{"formula": "Mn5Pt", "sg": "Cmmm", "xc": "mTASK", "calculated electronic band gap [eV]": 0.00}
{"formula": "C6H4S4", "sg": "P-1", "case": "at 3 GPa", "xc": "HSE06+D3", "calculated electronic band gap [eV]": 2.38}
{"formula": "ZrInSn", "sg": "Cmcm", "xc": "vdW-DF2", "calculated electronic band gap [eV]": 0.00}
{"formula": "ZrB12", "sg": "Fm-3m", "case": "+1.2% biaxial strain in the (111) plane", "xc": "DFT-HSE06", "calculated electronic band gap [eV]": 0.00, "measured": "unstrained ZrB12 (Fm-3m): band gap = 0 eV (a metal, no gap)"}
{"formula": "RhCo3Ag", "sg": "R3m", "xc": "vdW-DF-cx", "calculated electronic band gap [eV]": 0.00}
{"formula": "S", "sg": "C2/c", "case": "ε_biax = +0.75% in the (100) plane", "xc": "HSE06+D3", "calculated electronic band gap [eV]": 3.23, "measured": "unstrained S (Fddd): band gap = 2.65 eV (direct)"}
{"formula": "Co2BiAsS2", "sg": "P2_1", "case": "at the lattice parameters of Ir2BiAsS2", "xc": "DFT-HSE06", "calculated electronic band gap [eV]": 1.07}
{"formula": "Cd2Sn4Se5Te", "sg": "P3m1", "case": "at the lattice parameters of Pb2Sn4Se5Te", "xc": "DFT-r2SCAN", "calculated electronic band gap [eV]": 0.43}
{"formula": "TaPt6Pb", "sg": "Amm2", "case": "ε_biax = -1% in the (100) plane", "xc": "HSE12", "calculated electronic band gap [eV]": 0.00}
{"formula": "Zr4Ru2NiGa", "sg": "R-3m", "xc": "DFT (LDA)", "calculated electronic band gap [eV]": 0.00}
{"formula": "Kr", "sg": "P63/mmc", "case": "at 1 GPa", "xc": "r²SCAN+D3(BJ)", "calculated electronic band gap [eV]": 8.14, "measured": "Kr (Fm-3m) at ambient pressure: band gap = 11.6 eV (exciton series limit in absorption and reflection)"}
{"formula": "Ba2PdHg3Ga4", "sg": "P-4m2", "xc": "DFT-HSE06", "calculated electronic band gap [eV]": 0.00}